First-principles data

formula, space group, system, method, result, experimental value
hexagonal KCd5, P6/mmm, no spin, DFT-r2SCAN, D_calc 6.39 g/cm3; cohesive energy E_c 1.12 eV atom⁻¹; D(E_F) 0.376 per eV per atom, -
rhombohedral LiFe3Pd4Al8, R-3m, "double counting: fixed, bands: pbesol, kelvin: 600", "PBEsol+DMFT at 600 K with a fixed double counting, paramagnetic", charge gap of the paramagnetic DMFT solution 0.0 eV; mass renormalisation factor within DMFT 2.46; Sommerfeld constant per formula unit calculated within DMFT 57.7 mJ/(mol K²); maximum persistent local magnetic moment along one axis in the paramagnetic state (DMFT) 1.06 μB; largest DMFT instantaneous on-site magnetic moment (z component) 1.86 μB, -
Fe5O7, Cm, -, "PBEsol+DMFT at 600 K, paramagnetic", largest DMFT instantaneous on-site magnetic moment (z component) 4.79 μB; maximum persistent local magnetic moment along one axis in the paramagnetic state (DMFT) 4.76 μB, -
orthorhombic Mn(N2H4)(SO4), Pccn, -, DFT-r2SCAN, volume per atom 9.5 Å^3/atom, "volume 9.55 Å³/atom (293 K, diffraction)"
GeSeS2, R-3, -, HSE06 with spin-orbit coupling, "E_g,dir − E_g (HSE06+SOC) 0.04 eV; E_g(HSE06) − E_g(HSE06+SOC) 0.08 eV", -
orthorhombic Mn3SiC, Cmcm, "j: 0.72, double counting: fixed, bands: r2scan, kelvin: 600", "r2SCAN+DMFT at 600 K with J = 0.72 eV and a fixed double counting, paramagnetic", charge gap of the paramagnetic DMFT solution 0.0 eV; maximum persistent local magnetic moment along one axis in the paramagnetic state (DMFT) 1.63 μB; largest DMFT instantaneous on-site magnetic moment (z component) 2.41 μB, -
monoclinic CaZnUO5, C2/m, -, DFT-r2SCAN, volume per atom 14.7 Å^3/atom, -
monoclinic YAg2ScO4, P2/c, -, DFT-r2SCAN, E_f -2.48 eV atom⁻¹, -